DFT results

As measured, MnS2 (pyrite, Pa-3) has a bulk modulus of 65.9 GPa (powder, 300 K, synchrotron XRD in diamond anvil cell). MnS2 [I-42d] was studied in r2SCAN+rVV10, where its incompressibility equals 23 GPa.